Simulation summary

According to PBEsol, ordered Si0.5Ge0.5 [Pmma] has a calculated minimum direct band gap of 0.481 eV. At the GW (G0W0 from PBE) level, rock-salt PbSe [Fm-3m] shows a calculated minimum direct band gap of 0.588 eV. In experiments on it, the smallest direct gap is 0.29 eV (rocksalt, 300 K). At the LDA level, ZrSiO4 [I4_1md] (remark: doubtful) shows a calculated minimum direct band gap of 2.886 eV. According to HSE06@PBE, wurtzite ZnSe [P6_3mc] has a calculated minimum direct band gap of 2.165 eV. Experiment gives it a band gap of 2.8 eV (wurtzite). According to PBEsol, YSc4GaN6 [Cm] (+1% biaxial strain in the (100) plane, other dimensions held) has a calculated minimum direct band gap of 0.350 eV. According to HSE06@PBE, LiNbO3-type MgSiO3 (-1.6% uniaxial strain along [1-100]) has a calculated minimum direct band gap of 7.616 eV. As measured, unstrained MgSiO3 (enstatite, Pbca) has a band gap of 8.8 eV (300 K, normal-incidence specular reflectance). At the r2SCAN level, Ge6SeTe5 [Cm] (+1% biaxial strain in the (001) plane) shows a calculated minimum direct band gap of 0.835 eV. At the HSE06 level, Cu3BiS3 [P212121] (-3.6% biaxial strain in the (100) plane, other dimensions held) shows a calculated minimum direct band gap of 1.264 eV. Experimentally, Cu3BiS3 (P212121) has a smallest direct gap of 1.18 eV (film, 80 K, optical absorption onset).